Formula & Symmetry & Case & Functional & Remark & Result & lab value \\
\hline
orthorhombic Ir2Pd3(001) surface & Immm, #71 & thickness t = 6.8 Å & DFT-PBE & doubtful: it includes the strain energy of another functional's geometry & E_surf 1.7 J/m² & - \\
α-GeSe & Pnma & sheet, 1 layer & rev-vdW-DF2 & - & calculated lowest direct bandgap 1.139 eV & GeSe (Pnma): smallest direct gap 1.52 eV (nanostructure, 4 layers, diffuse reflectance) \\
Li2ClF & P4/mmm & (110) surface, 21.2 Å film & HSE06+D3(BJ) & doubtful: the cells may differ in a second way, such as a distortion that only some of them made, so their differences needn't come from the stated change & calculated energy gap 7.5 eV & - \\
Sn2GeSe6 & P-31m & sheet, 1 layer & r²SCAN+rVV10 & - & E_form -0.3 eV/atom & - \\
4H-silicon carbide(10-10) surface & - & H-passivated thin film, t = 10.7 Å & DFT-PBE & - & calculated energy gap 2.6 eV & bulk SiC (4H, P63mc): band gap 3.23 eV (indirect) \\
GaAlP2 & R3m & - & PET-MAD-S 1.6 (machine-learned potential) & - & cell volume per atom 20 Å^3/atom & - \\
sulvanite-type copper vanadium selenide & - & neutral Se self-interstitial (Se(i)), relative to the pure elements, supercell of 32 atoms & PET-OMat-S (machine-learned potential) & - & ΔE_f 2.1 eV & - \\
monoclinic yttrium tantalate & P2_1, #4 & - & MACE-MPA-0 (machine-learned potential) & - & bulk modulus 157 GPa & - \\
Zr4CN3 & C2/m & (010) surface, 8.1 Å film & rVV10 & - & density of electronic states g(E) within roughly 0.2 eV on either side of the Fermi level 0.485 states/eV per atom & - \\
rhombohedral Ru2CoNiAl4 & R-3m, #166 & Mn-on-Ru substitution (Mn(Ru)), 1 of 8 replaced & DFT-PBEsol & - & lattice constant a 4.107 Å; unit-cell edge length c 20.10 Å; mean distance between the dopant and its 8 nearest neighbours 2.473 Å; ΔV/V (per-atom volumes) -0.730 % & - \\
L21 TiCo2Mn(110) surface & - & thickness t = 8.3 Å & DFT (r2SCAN) & doubtful & magnetic moment 1.2 μB per atom & - \\
LaCuO2 & - & (11-20)-oriented film, thickness ~8 Å, Y replacing the outermost La atoms & DFT-PBE & - & nearest-neighbor distance averaged over all atoms 1.926 Å; out-of-plane distance between the outermost atoms 5.482 Å; nearest-neighbor distance between a substituted site and the rest of the film 2.135 Å & - \\
trigonal SnGe(11-20) surface & P3m1, #156 & H-passivated thin film, t = 8.6 Å & PBE+D3 & - & E_vac − E_CBM 3.9 eV & - \\
trigonal Mg2SnS3(10-10) surface & P-3m1, #164 & thickness t = 13.1 Å & DFT-PBEsol & - & ionization potential 4.1 eV & - \\
orthorhombic WMoC & P2_12_12, #18 & P-on-C substitution (P(C)) (next to 2 Mo and 4 W), 12.5% P doping & DFT-PBE & doubtful: the average over energy may be far from the value at the Fermi level itself, and can even change the other way & density of electronic states g(E) within roughly 0.4 eV on either side of the Fermi level 0.562 states/eV per atom & - \\
α-Al2O3 & R-3c & - & DFT (LDA) & - & static relative permittivity 10 & static permittivity 9 (substrate ceramic, at 1 MHz) \\
HgIn & - & (11-20)-oriented film, thickness ~7 Å, Ag replacing the outermost Hg atoms & DFT (LDA) & doubtful & density of electronic states g(E) within roughly 0.2 eV on either side of the Fermi level 0.363 states/eV per atom & - \\
WSSe & R3m & sheet, 2 layers & PBE+D3(BJ) & doubtful & ionization potential 4.3 eV & - \\
FeB-type titanium monosilicide & - & neutral Si vacancy (V(Si)), Ti-rich environment, 32 atoms per supercell & DFT (r2SCAN) & doubtful: it includes the strain energy of another functional's geometry & ΔE_f 1.3 eV & - \\
orthorhombic Ti2NbN3 & Immm, #71 & - & DFT-PBE & - & lattice constant a 3.036 Å; unit-cell parameter b 4.310 Å; unit-cell edge length c 9.165 Å; mass density 6.388 g cm⁻³; nearest-neighbor distance averaged over all atoms 2.129 Å; min. internuclear distance 2.119 Å & - \\
TaSn2S3Se3 & - & As-on-S substitution (As(S)) (site 1 of 3) in a sheet, 1 of 9 replaced & DFT-PBE & - & density of electronic states g(E) within roughly 0.4 eV on either side of the Fermi level 0.188 states/eV per atom & - \\
tetragonal CuGa5Se8 & P-42m, #111 & neutral Cu-on-Ga antisite (Cu(Ga)) (site 2 of 2), 28 atoms per supercell & DFT-PBEsol & - & calculated largest spacing between adjacent energy levels near the Fermi level 0.635 eV; calculated occupied-unoccupied gap 0.000 eV & - \\
Hf2S3Se & Cm & - & hybrid DFT (HSE06) & - & calculated energy gap 1.4 eV & - \\
LaLuO3 & Pnma & - & DFT-PBEsol & - & E_form -3.6 eV/atom & - \\